Simulation summary

Compound & Symmetry & System & experiment & Method & Volume [Å³/atom] \\
\hline
hexagonal ZnTe & P6$_{3}$mc, #186 & at 2 GPa & ZnTe (P63mc) at ambient pressure: volume = 27.59 Å³/atom (diffraction) & WC & 27.0 \\